Computed values

We ran DFT (r2SCAN) on CoNiGeSi (space group Pmc21) and found that its density of states within about 0.2 eV of the Fermi level is 0.318 states/eV per atom.
When N substituting for C (site 1 of 3) in SnC (space group P3m1) (16.7% N) is calculated with DFT (LDA), the density of states within about 0.4 eV of the Fermi level is 0.210 states/eV per atom.
When KNbO3 (space group Amm2) is calculated with DFT (PBE), the lattice constant a is 3.984 Å, the lattice constant b is 5.785 Å and the lattice constant c is 5.820 Å. In experiments on KNbO3 (Amm2), a = 4.007 Å (perovskite, on the paper's own axes).
When a free-standing 2D crystal of PtSSe is calculated with DFT (PBE) (remark: doubtful), the electron affinity is 4.8 eV.
When Bi2SeSI2 (space group Pmc21) is calculated with DFT (PBEsol), the energy of formation is -0.5 eV/atom.
We ran PBE+D3(BJ) on neutral antisite Se on the S sublattice (site 1 of 4) in Sn2S2SeTe (space group P3m1) (36-atom cell) and found that its density of states within about 0.4 eV of the Fermi level is 0.257 states/eV per atom.
We ran DFT (PBE) on substitutional In on the Sn site in a sheet of SnZnS2 (11.1% In) (remark: doubtful) and found that its ionization energy is 5.6 eV.
When a neutral Cu vacancy in AuCuSnBi (space group P3m1) (36-atom cell, from the pure elements) is calculated with SevenNet-l3i5 (machine-learned potential), the defect formation energy is -0.1 eV.
When a neutral missing Ga atom (4-fold site) in monoclinic Ga2O3 (30-atom cell) is calculated with DFT (PBEsol), the net spin moment of the cell is 3 μB and the largest spin moment on one atom is 0.586 μB.
We ran DFT (PBE) on Co3Ir6Ag2Cu (space group Pm) (remark: doubtful: it includes the strain energy of another functional's geometry) and found that its energy of formation is 0.2 eV/atom.
When the β-Sn3N4(0001) surface (space group P63/m) (5.2 Å film) is calculated with DFT (PBEsol) (remark: doubtful: it includes the strain energy of another functional's geometry), the surface energy is 1.7 J/m2.
We ran HSE06@PBE on ordered Ga1.5Al0.5O3 (space group Cm) and found that its calculated widest gap near the Fermi level is 4.198 eV and its calculated gap between filled and empty levels is 4.198 eV. Measurements on Ga1.5Al0.5O3 (alloy, monoclinic beta, C2/m) find a band gap of 5.15 eV (film, XPS energy loss onset).
We ran DFT (LDA) on the (11-20) surface of CdHgSSe (space group P3m1) (6.3 Å film) and found that its ionization energy is 5.9 eV.
When the (10-10) surface of AuAg (space group R-3m) (6.8 Å film) is calculated with DFT (PBE), the density of states within about 0.2 eV of the Fermi level is 0.334 states/eV per atom.
We ran optB88-vdW on the (101) surface of TlSe-type InTlTe2 (space group I4/mcm) (10.8 Å film) (remark: doubtful: it includes the strain energy of another functional's geometry) and found that its surface energy is -0.1 J/m2.
We ran WC on the RhAl3(111) surface (space group Pm-3m) (4.4 Å film) (remark: doubtful: it includes the strain energy of another functional's geometry) and found that its surface energy is 1.0 J/m2.
We ran DFT (LDA) on SnBiSbS4 (space group R3m) and found that its volume is 23 Å³/atom.
When a neutral Ga interstitial in CuPt-ordered Ga2PAs (space group R3m) (28-atom cell, from the pure elements) is calculated with rSCAN (remark: doubtful: it includes the strain energy of another functional's geometry), the defect formation energy is 3.4 eV.
We ran SevenNet-l3i5 (machine-learned potential) on Ti substituting for Nb in NbCo3 (space group P63/mmc) (1 in 6) and found that its substitution energy is -0.4 eV.
We ran DFT (r2SCAN) on the Fe2PtNi9(0001) surface (space group P-3m1) (18.6 Å film) and found that its work function is 5.1 eV.
We ran r2SCAN+rVV10 on the (110) surface of LiSc (space group P4/mmm) (12.5 Å film) (remark: doubtful: it includes the strain energy of another functional's geometry) and found that its surface energy is 1.0 J/m2.
We ran WC on the CsCl-type CoAl(110) surface (10.1 Å film) and found that its calculated band gap is 0.0 eV. Measurements on bulk CoAl (Pm-3m) find a band gap of 0 eV (metallic, no gap).
We ran DFT (LDA) on YGe2SbTe5 (space group P3m1) and found that its calculated widest gap near the Fermi level is 0.481 eV and its calculated gap between filled and empty levels is 0.481 eV.
When the Au5Ag(100) surface (space group C2/m) (21.5 Å film) is calculated with DFT (LDA) (remark: doubtful: it includes the strain energy of another functional's geometry), the surface energy is 1.2 J/m2.